Computed values

compound & space group & case & measured & theory & remark & result \\
\hline
NbMoN2 & Imm2, orthorhombic & - & - & RPBE & - & density of states within about 0.4 eV of the Fermi energy 0.404 states/eV per atom \\
Nb3Te4 & P63/m & (0001) surface, 5.4 Å film & - & SevenNet-l3i5 (machine-learned potential) & - & γ_surf 0.58 J/m2 \\
WMoGeSi3 & P4mm & neutral Ge vacancy, 24-atom cell & - & PBEsol & - & mean radial shift ⟨Δr⟩ of the defect's first neighbours (negative if inward) -0.052 Å; largest displacement of a host atom 0.150 Å \\
HfZrO4 & P21/m, monoclinic & (010) surface, 5.4 Å thin film & - & PBEsol & - & ionization potential 5.83 eV \\
chalcopyrite CuInSe2 & I-42d, tetragonal & (110) surface, 6.1 Å thin film & CuInSe2 (I-42d): ionisation energy 5.65 eV (single crystal, (011) face, photoelectron spectroscopy) & r2SCAN & - & ionization potential 5.32 eV \\
CoAgCu2Al6 & P3m1 & neutral Co-on-Cu antisite (next to 8 Al and 3 Co), 30-atom cell, from the pure elements & - & PBEsol & doubtful & energy of formation -0.82 eV \\
IrRhPt2O8 & Immm, orthorhombic & - & - & PBE & - & ρ 10.19 g/cm3; mean distance to the closest neighbouring atom 1.989 Å; unit cell dimension a 6.365 Å; lattice parameter b 6.435 Å; unit-cell parameter c 6.473 Å; mean interatomic distance between rhodium and its 6 nearest neighbouring atoms 2.007 Å \\
GaAl3N4 & P-42m, tetragonal & Li_i[0], -3% biaxial (001) strain, 32-atom supercell, elemental reference states & - & PBE+D3(BJ) & doubtful: it includes the strain energy of another functional's geometry & energy of formation 2.38 eV \\
In2GaAs3 & Imm2, orthorhombic & (100) surface, 6.3 Å thin film & - & SevenNet-l3i5 (machine-learned potential) & - & γ_surf 0.47 J/m2 \\
In2SeS & P63mc, hexagonal & - & - & PET-OMat-S+D3(BJ) (machine-learned potential) & - & bulk modulus K 32 GPa \\
Sn2SSe2Te & Pm, monoclinic & nanosheet, 2 ML & - & LDA & - & calculated band gap E_g 0.00 eV \\
Pb2SSe & R-3m, rhombohedral & V_S[0], calculated in a cell of 28 atoms & - & PBEsol & - & mean radial shift ⟨Δr⟩ of the defect's first neighbours (negative if inward) -0.057 Å; largest displacement of a host atom 0.064 Å \\
Zr2Sn2S7Se & P3m1, trigonal & In_Sn (site 2 of 2), sublattice concentration 1/6 & - & optB86b-vdW & doubtful: the moment doesn't fit the electron count, so bands are partly filled on this k-mesh & calculated widest DOS gap near the Fermi level E_F 0.557 eV; calculated energy gap between occupied and unoccupied states 0.000 eV \\
SnWO4 & I41md, tetragonal & - & SnWO4 (Pnna): volume 13.65 Å³/atom (diffraction) & r2SCAN & - & mean atomic volume 12.0 Å³/atom \\
Hf3ZrNb4N8 & P-6m2, hexagonal & - & - & PBE & - & density of states within about 0.4 eV of the Fermi energy 0.355 states/eV per atom \\
Al4Te2SeS & - & nanosheet & - & PBEsol & - & unit cell dimension a 3.852 Å; lattice parameter b 6.634 Å; mean distance to the closest neighbouring atom 2.458 Å; vertical distance between the top and bottom atoms 5.245 Å; mean interatomic distance between aluminum and its 4 nearest neighbouring atoms 2.540 Å \\
Sn3PbSe4 & Pm-3m & neutral Se vacancy (next to 6 Sn), 32-atom cell & - & PBEsol & - & mean radial shift ⟨Δr⟩ of the defect's first neighbours (negative if inward) -0.085 Å; largest displacement of a host atom 0.085 Å \\
LaSe & - & film, in (110) orientation,, thickness of about 8 Å, with substitution of the outermost La by Lu & - & r2SCAN+SOC & - & density of states within about 0.2 eV of the Fermi energy 0.591 states/eV per atom \\
Ge2TeS & - & nanosheet & - & PBE0@PBE & - & electron affinity 2.83 eV \\
W4S7Se & Pm, monoclinic & Se_S[0] (site 5 of 7), calculated in a cell of 24 atoms & - & GLLB-SC & - & calculated widest DOS gap near the Fermi level E_F 1.290 eV; calculated energy gap between occupied and unoccupied states 1.290 eV \\
CdZnTe2 & R3m & - & - & bond-order (force field) & - & mean atomic volume 30.7 Å³/atom \\
Cd4TeS3 & P-43m, cubic & - & - & PET-OMat-S (machine-learned potential) & - & Debye temperature (elastic) 194.2 K \\
SnSb2Se2Te2 & R-3m, rhombohedral & - & - & r2SCAN & - & density of states within about 0.4 eV of the Fermi energy 0.406 states/eV per atom \\
WZrSi2 & Pmc21, orthorhombic & (010) surface, 10.0 Å thin film & - & r2SCAN+SOC & - & density of states within about 0.2 eV of the Fermi energy 0.627 states/eV per atom \\